First-principles data

At the PET-MAD-S 1.6 (machine-learned potential) level, Ge3Si7 (space group Imm2) (at 6 GPa) shows a volume per atom of 19.6 A^3/atom.
At the DFT-r2SCAN level, Rb2PbGeO4 (space group C2) (on the lattice of Cs2PbGeO4) (remark: doubtful) shows a hole effective mass mh* harmonically averaged over directions of 5.804 m0.
According to WC, GeSiO4 (space group P63) (at 12 GPa) has a conduction-band effective mass of 0.52 m0.
According to PBE0, CdZnSc4O8 (space group F-43m) has a calculated VBM–CBM gap of 5.53 eV.
According to DFT-PBEsol, AlBN2 (space group R3m) has a calculated VBM–CBM gap of 3.03 eV.
At the DFT-PBE level, Mn2GaAl (space group Pmmm) (spins alternating (100) planes) shows a density of states within about 0.4 eV of the Fermi energy of 0.936 states/eV per atom, a largest atomic spin magnetic moment of 2.431 μ_B and an energy relative to the FM-initialized state of 200.3 meV per Mn atom.
According to PET-OMat-S (machine-learned potential), SnGeSe2 (space group R-3m) (-3% biaxial strain in the (11-20) plane) has a volume per atom of 24.3 A^3/atom.
According to DFT-r2SCAN, Nb4Ta2C3 (space group C2/m) has a density of states within about 0.2 eV of the Fermi energy of 0.264 states/eV per atom.
When unstrained HgSe (F-43m) is measured, the highest zone-centre phonon is 133 cm⁻¹ (90 K, Raman scattering). According to DFT (LDA), tiemannite (HgSe) (+2.4% equibiaxial strain in (001), other strain components zero) (remark: without LO-TO splitting) has an ω_max(Γ) of 124 cm-1.
According to PET-MAD-S 1.6 (machine-learned potential), KLi2BN2 (space group I4/mmm) (+1% (110) biaxial strain) has a volume per atom of 11.8 A^3/atom.
At the DFT-PBEsol level, ordered Ga0.5Al0.5Sb (space group P3m1) shows a unit-cell parameter a of 4.328 Å, a c of 21.40 Å, a calculated density of 4.882 g/cc, an average nearest-neighbor distance of 2.655 Å, a shortest Al nearest-neighbour distance of 2.657 Å and a maximum first-shell bond length around aluminum of 2.681 Å.
According to DFT-PBE, Mg2CdPAs (space group P3m1) (-1.2% (0001) biaxial strain) has a lowest zone-center optical phonon frequency (negative if imaginary) of 109.5 cm-1.
At the DFT (LDA) level, an atomically thin sheet of PbZrBr6 shows a calculated VBM–CBM gap of 2.61 eV.
At the PBE+U level, CsNiZrF7 (space group Cmcm) shows a unit-cell parameter a of 6.563 Å, a cell length b of 11.70 Å and a c of 8.193 Å.
Measurements on SrO (Fm-3m) find a Poisson's ratio of 0.21 (cubic, 293 K, polycrystal average from single-crystal data), a longitudinal speed of sound of 5.817 km/s (rock salt, single crystal, 298 K, Hill average from single-crystal constants, ultrasonic pulse), a transverse speed of sound of 3.43 km/s (300 K, Hill average of single-crystal elastic constants) and a Debye temperature of 437.8 K (rock salt, 298 K, from elastic constants, Hill average of single-crystal elastic constants, ultrasonic pulse). According to DFT-PBE, rock-salt SrO (space group Fm-3m) has a Voigt-Reuss-Hill Poisson ratio ν_VRH of 0.225, an isotropic aggregate VP of 5.707 km s⁻¹, a polycrystalline transverse sound velocity of 3.399 km s⁻¹ and a Debye temperature ΘD from the average sound velocity of 430.1 K.
According to DFT-r2SCAN, TaW3Si8 (space group I4/mmm) has a density of states within about 0.4 eV of the Fermi energy of 0.213 states/eV per atom.
Measurements on KO3Cl (P21/m) find a band gap of 8.0 eV (reflection and photoemission yield spectra). At the HSE06@PBE level, KO3Cl (space group R3m) shows a calculated direct gap Eg,dir of 6.869 eV.
According to DFT-PBE, MoCo (space group R-3m) (remark: not the ground state) has a volume per atom of 13.3 A^3/atom.
Experimentally, TiC (Fm-3m) has a volume of 10.13 Å³/atom (diffraction). According to DFT-PBEsol, TiC (space group P63/mmc) has a volume per atom of 10.5 A^3/atom.
At the DFT-r2SCAN level, Ga2Al2SiO8 (space group Cm) (+1.5% equibiaxial strain in (001), other strain components zero) shows an average nearest-neighbor distance of 1.805 Å, a shortest Ga nearest-neighbour distance of 1.824 Å and a maximum first-shell bond length around gallium of 2.182 Å.
At the PBE+U level, KNa7Mn2O6 (space group C2/m) shows a unit-cell parameter a of 11.39 Å, a cell length b of 4.280 Å, a c of 11.16 Å and a conventional-cell β of 92.80 degrees.
At the DFT-PBE level, InBi (space group Fm-3m) shows a density of states within about 0.2 eV of the Fermi energy of 0.684 states/eV per atom and an average Fermi velocity of 10.57 10⁵ m/s.
At the DFT-PBE level, Fe3SSe2 (space group P-6m2) shows a volume per atom of 15.2 A^3/atom.
According to PET-OMat-S (machine-learned potential), MnCo4Ni3 (space group P-4m2) has a formation energy of 0.00 eV/atom.